MoPI [P63mc] was studied in PET-OMat-S (machine-learned potential) (remark: doubtful: it includes the strain energy of another functional's geometry), where its formation energy per atom equals 0.0 eV atom⁻¹.

A freestanding sheet of Janus SnSSe (thickness of 3 layers) was studied in HSEsol, where its calculated VBM–CBM gap equals 1.3 eV. Measurements on SnSSe (alloy, P-3m1) find a band gap of 1.59 eV (nanostructure, diffuse reflectance).

InP was studied in r2SCAN meta-GGA, where its volume equals 26 Å^3/atom. Experimentally, InP (F-43m) has a volume of 25.03 Å³/atom (diffraction).

Neutral interstitial Li in MnMoO4 [P2/c] (periodic cell with 24 atoms) was studied in DFT (PBE) (remark: not the ground state), where its calculated occupied-unoccupied gap equals 0.000 eV.